formula, symmetry, system, expt., functional, remark, result
SiGeO₄, P2₁/c, -, -, PBEsol, -, cell volume per atom 8.8 Å3/atom
GaBN₂, P-6m2, -, -, LDA, -, average electron effective mass 0.68 m₀
rock-salt MgO, -, -, band gap 7.8 eV (magnesia), GW (G0W0@PBE), -, computed band-gap energy 7.21 eV
WMoSe4, P-6m2, -, -, PBE+D3(BJ), -, cell volume per atom 19.8 Å3/atom
GeSi₇, R3m, uniaxially strained by +3% along [0001], -, Tersoff (force field), -, "strain energy per atom 9.265 meV/atom; uniaxial stress (+ tensile, − compressive) 4.857 GPa"
Zn₃Mg₃N₄, P2/m, -, -, PBE, -, average electron effective mass 0.18 m₀
B₅N₃P₂, R3m, -, -, PET-MAD-S 1.6 (machine-learned potential), -, cell volume per atom 8.1 Å3/atom
TlAlSb₂, P-4m2, +1.5% [100]/[001] shear strain, -, LDA, -, strain energy per atom 0.622 meV/atom; τ 0.412 GPa
WMo, Cmmm, "(001)-plane biaxial strain: -3.6%, cell clamped out of plane", -, MACE-MPA-0 (machine-learned potential), -, softest optical mode frequency at q = 0 (negative if unstable) 174.9 1/cm
Sc2InAlO6, R3, -, -, PBEsol, -, E_form -2.97 eV/atom
α-CsSO₂F, -, "(001)-plane biaxial strain: -3%, cell clamped out of plane", -, PBEsol, -, nearest-neighbor distance averaged over all atoms 1.842 Å; shortest F–neighbor distance in the first coordination shell 1.753 Å; maximum distance from F to its first-shell neighbors 1.753 Å
SiO₂, Ima2, -, SiO2 (P3121): volume 12.56 Å³/atom (diffraction), non-SCC DFTB (tight binding), -, cell volume per atom 16.8 Å3/atom
ScBN₂, Pmm2, in the AlBN₂ lattice, -, r2SCAN+rVV10, -, nearest-neighbor distance averaged over all atoms 1.506 Å; mean bond length between the Sc site and its 3 nearest neighbours 1.842 Å
Sr₂SnTiO₆, I4/m, -, -, r2SCAN+rVV10, doubtful: it includes the strain energy of another functional's geometry, total energy with respect to the P4/mmm structure -18.38 meV/atom
hcp Al, -, (0001) in-plane biaxial strain of -2.4%, -, SevenNet-l3i5 (machine-learned potential), without LO-TO splitting, highest phonon wavenumber at q = 0 (without LO–TO splitting) 264 1/cm
Ge₂STe, Cm, (001) in-plane biaxial strain of +2%, -, PBE, -, cell volume per atom 25.7 Å3/atom
VAs2, P6222, -, -, PBEsol, -, E_form -0.08 eV/atom
Mg₂Cd₄HgSe₇, R3m, -, -, PBEsol, -, cell volume per atom 27.7 Å3/atom
PbSiC₂, P6₃mc, -, -, PBE, -, mass density 7.495 g/cc; nearest-neighbor distance averaged over all atoms 1.982 Å; unit cell dimension a 3.417 Å; lattice constant c 11.37 Å; mean bond length between the Pb site and its 4 nearest neighbours 2.230 Å
Sr, P6₃/mmc, -, -, PBE, -, D(E) averaged from about 0.2 eV below to about 0.2 eV above E_F 1.268 states/eV per atom; average band velocity magnitude at E_F 2.990 10⁵ m/s
Fe₂ScIn₃S₈, R-3m, (0001) in-plane biaxial strain of -0.75%, -, PW91, -, computed band-gap energy 0.00 eV
GeSi3O8, P321, P321 order with 12% unlike pairs, -, PBEsol, -, mass density 2.400 g/cc; nearest-neighbor distance averaged over all atoms 1.640 Å; unit cell dimension a 5.099 Å; lattice constant c 17.51 Å
GeSc₂Se₂Te₂, I-4m2, -, -, LDA, -, cell volume per atom 24.5 Å3/atom
ScNbSn4, I422, +0.75% biaxial strain in the (110) plane, -, optB88-vdW, -, D(E) averaged from about 0.2 eV below to about 0.2 eV above E_F 0.733 states/eV per atom
W₃MoGeSi₇, Amm2, (010) in-plane biaxial strain of -1.5%, -, PBE, -, D(E) averaged from about 0.4 eV below to about 0.4 eV above E_F 0.139 states/eV per atom; strain energy per atom 9.768 meV/atom; average in-plane stress (tensile positive) -7.745 GPa
Ge₃Zr₂HfO₉, P-3m1, -, -, PW91, -, computed smallest valence-to-conduction band gap at the same k-point 2.019 eV
KBiO₂, R-3m, pressure: 2.5 GPa, -, BLYP, -, average electron effective mass 0.36 m₀
ZrTe₂, Pa-3, -, -, LDA, -, cell volume per atom 29.0 Å3/atom
Al4Br7, R-3m, on the lattice of In4Br7, -, HSE06@PBE, -, computed band-gap energy 3.12 eV
MoP, P-6m2, +1.6% uniaxial strain along [0001], unstrained MoP (P-6m2): volume 14.35 Å³/atom (diffraction), r2SCAN, -, cell volume per atom 14.6 Å3/atom
WN, Fm-3m, -, -, PW91, -, D(E) averaged from about 0.2 eV below to about 0.2 eV above E_F 0.674 states/eV per atom; relative energy vs. the wurtzite polymorph 412.8 meV/atom
CuSbBr₂I₂, P2/m, pressure: 1.5 GPa, -, HSE06, -, computed band-gap energy 1.19 eV